Calculated properties

optB86b-vdW predicts that B7 In1 N8 (Cmm2) (under 4 GPa pressure) has a calculated band gap of 2.38 eV.
PBE0 gives Ba4Nb2O9 (P63/m) (+2.4% biaxial strain in the (0001) plane) a calculated band gap of 5.91 eV.
mBJ predicts that InAlPAs (Pm) (+3% uniaxial strain along [010]) has a calculated band gap of 1.74 eV.
vdW-DF-cx predicts that Al1 Cu4 In3 O8 (C2/m) has a calculated band gap of 0.54 eV.
LDA gives Ba2 In1 O6 V1 (P4/mmm) a calculated band gap of 0.00 eV.
HSE06@PBE predicts that Cl4 Zr1 (P2/c) (+1.2% uniaxial strain parallel to [100]) has a calculated band gap of 5.17 eV.
optB88-vdW gives Cu1 S3 Ta1 (Pnma) (-1.5% uniaxial strain parallel to [001]) a calculated band gap of 0.41 eV. Measurements on unstrained Cu1 S3 Ta1 (Pnma) find a band gap of 1.24 eV (photoluminescence).
PBEsol gives As1 B1 In1 Sb1 (Pmm2) (+1% biaxial strain in (001), no Poisson relaxation) a calculated band gap of 0.00 eV.
PBE gives Ge8 S3 Se2 Te3 (C2/m) a calculated band gap of 0.20 eV.
HSE03 predicts that Al3 As2 P1 (P3m1) (constrained to the Ga₃PAs₂ lattice) has a calculated band gap of 1.85 eV.
PW91 predicts that Mg2Hg3Se5 (Imm2) has a calculated band gap of 0.27 eV.
GW (G₀W₀@PBEsol) predicts that 4H-SiC (P6₃mc) (+2.25% (0001) biaxial strain) has a calculated band gap of 2.98 eV. In experiments on unstrained SiC (4H, P63mc), the band gap is 3.26 eV (below 5 K).
MS2 predicts that rock-salt LaP (Fm-3m) has a calculated band gap of 0.00 eV.
PW91 gives PdNi3 (R-3m) a calculated band gap of 0.00 eV.
HSE06 predicts that O2 Pb1 S1 Ti1 (P4/mmm) has a calculated band gap of 0.87 eV.
BLYP predicts that orthorhombic perovskite KNbO₃ (starting from the Pm structure) has a calculated band gap of 2.15 eV.